Ca$_{3}$Ag$_{2}$Ga$_{9}$ (space group Immm, orthorhombic) by r²SCAN -> bulk modulus B 66 GPa
CuCoMn4S8 (space group F-43m) by r²SCAN -> mass density 4.10 g cm⁻³, energy above the convex hull of competing phases 5 meV/atom, atomization energy per atom 4.04 eV/atom, DOS at the Fermi level 0.31 per eV per atom
Cs2HfCl4F2 (space group C2/m) by HSE06 -> calculated minimum direct band gap 5.71 eV
TaRu$_{3}$ (space group P-6m2, hexagonal) by r²SCAN -> total magnetic moment per atom 0.0 μB/atom
Nb$_{3}$Co (space group Pm-3n, cubic), (1 1 0) surface by r²SCAN -> surface energy per unit area 2.7 J m⁻²
NaCl-type ZnSe by r²SCAN -> bulk modulus B 81 GPa [lab value: ZnSe (cubic, F-43m): bulk modulus = 59.5 GPa (single crystal, 298 K, from single-crystal elastic constants at constant E)]
La$_{2}$CrO$_{6}$ (space group C2/c, monoclinic) by r²SCAN -> E$_{form}$ -3.0 eV/atom
LiMg$_{3}$Hg (space group Cmcm, orthorhombic) by r²SCAN -> total magnetic moment per atom 0.0 μB/atom
AgO (space group P2$_{1}$/c, monoclinic) by HSE06 -> largest eigenvalue of the κ$_{l}$ tensor at 300 K (HSE06 + BTE) 12.42 W/mK, increase in lattice thermal conductivity on isotopic purification at 300 K (HSE06) 0.9 %
LaPd$_{2}$In$_{2}$ (space group P2$_{1}$/m, monoclinic) by r²SCAN -> lowest principal value of ρ$_{e}$-ph at 300 K from the r2SCAN functional 36.31 micro-ohm cm
A15 Zr3Au (space group Pm-3n) by r2SCAN+rVV10 -> total magnetic moment per atom 0.0 μB/atom
In$_{5}$Te$_{3}$ (space group Cmcm, orthorhombic), (1 1 0) surface by r2SCAN+rVV10 (remark: perhaps lowered by a distortion) -> surface energy per unit area 0.3 J m⁻²
Sb$_{8}$S$_{3}$ (space group R-3m, rhombohedral) by r2SCAN+rVV10 -> E$_{form}$ -0.1 eV/atom
Ti$_{4}$CN$_{3}$ (space group R-3m, rhombohedral) by r2SCAN, with independent particles -> film extinction coefficient at 248 nm 1.71, film refractive index at 248 nm 2.60
Ta$_{4}$CN$_{3}$ (space group Pm-3m, cubic) by r2SCAN, for the best-conducting or the mean polarisation (remark: above a zero of ε1 at 4.06 eV that is too damped to count) -> first plasmon energy E$_{p}$ (best-conducting or mean polarisation) 20.17 eV
TaWB (space group Cmcm), (061) surface by r²SCAN -> surface energy per unit area 3.7 J m⁻²
Ti$_{9}$SnO$_{20}$ (space group C2/m, monoclinic) by HSE06 -> calculated band-gap energy 3.5 eV
Sr$_{4}$GaSi$_{3}$ (space group Pmm2, orthorhombic) by r²SCAN -> calculated band-gap energy 0.0 eV
ordered inverse spinel Zn$_{2}$TiO$_{4}$ by r2SCAN+rVV10 -> bulk modulus B 184 GPa [lab value: Zn2TiO4 (alloy, Fd-3m): bulk modulus = 162 GPa (synchrotron XRD in a diamond-anvil cell)]
Cd$_{2}$BeTe$_{3}$ (space group Cc, monoclinic) by strained cells' stresses (r2SCAN+rVV10) -> P-wave modulus M as provided to AMSET 74 GPa
LiPN2 (space group I-42d) by PBEsol, with HSE06's band energies -> momentum relaxation time τ$_{m}$ for holes 37 fs, μ$_{p}$ ∥ c (uniaxial crystal) 57 cm2/V·s, full-matrix-element hole mobility along the axis where it is largest 57 cm2/V·s, abs(S) at n$_{h}$ = 10¹⁸ cm⁻³ (same model) 590 μV/K, density of states effective mass m*$_{d}$ of holes from HSE06 bands 3.23 m₀, basal-plane electron mobility (tetragonal, trigonal or hexagonal crystal) 310 cm2/V·s
Zr$_{2}$CuGe$_{4}$ (space group Cmcm, orthorhombic), (0 6 1) surface by r²SCAN -> electron work function 4.5 eV
Ba$_{6}$ThO$_{8}$ (space group Fm-3m, cubic) by r²SCAN -> modulus of rigidity 37 GPa, Young's modulus E 94 GPa
Hf$_{2}$ZrC$_{3}$ (space group P-3m1, trigonal) by r²SCAN -> modulus of rigidity 187 GPa, Young's modulus E 445 GPa
CdGaAsS (space group R3m, rhombohedral) by a fit to the RPA's screening (on r2SCAN's bands) -> screening parameter μ 1.20 Å⁻¹
Ca₂LaRuO₆ (space group Pc) by HSE06 (remark: without scattering by spins) -> HSE06 lattice thermal conductivity in the a direction at 300 K from the phonon BTE 2.09 W/mK, HSE06 phonon thermal conductivity in the b direction at 300 K from Boltzmann transport theory 2.14 W/mK, phonon thermal conductivity along c at 300 K from Boltzmann transport calculations with the HSE06 hybrid functional 2.01 W/mK, isotopically pure mean κ$_{L}$ at 300 K (HSE06, BTE) 2.09 W/mK, largest eigenvalue of the κ$_{l}$ tensor at 300 K (HSE06 + BTE) 2.14 W/mK
BaPdGe (space group P2$_{1}$3, cubic) by G₀W₀@r2SCAN -> excited-electron lifetime at 2 eV from one-shot GW 6.2 fs, electron λ$_{inel}$ (2 eV, G₀W₀) 2.0 nm, electron λ$_{inel}$ (5 eV, G₀W₀) 0.5 nm, quasihole lifetime at 2 eV from one-shot GW 5.2 fs, inelastic mean free path (IMFP) of 2 eV holes from G₀W₀ 1.1 nm
MnAl$_{4}$ (space group I4/m, tetragonal) by r²SCAN -> mass density 3.65 g cm⁻³, energy above the convex hull of competing phases 36 meV/atom, atomization energy per atom 3.67 eV/atom, DOS at the Fermi level 0.44 per eV per atom [lab value: MnAl4 (phase not stated): density = 3.624 g/cm³ (X-ray)]
Tm$_{2}$Sc$_{3}$S$_{6}$ (space group C2/m, monoclinic) by r²SCAN (remark: 4f levels left out) -> calculated band-gap energy 0.0 eV
HgZnO2 (space group R-3m) by HSE06 with spin-orbit coupling where it matters, at 300 K -> valence-band DOS effective mass m$_{d}$* from HSE06 5.48 m₀, m*$_{DOS}$,e (HSE06) 0.40 m₀
Y$_{2}$RhSi (space group Amm2, orthorhombic) by r²SCAN -> E$_{form}$ -0.9 eV/atom
Ga$_{2}$AlTe$_{3}$ (space group C2/m, monoclinic) by r2SCAN+rVV10 -> volume per atom 31 Å^3/atom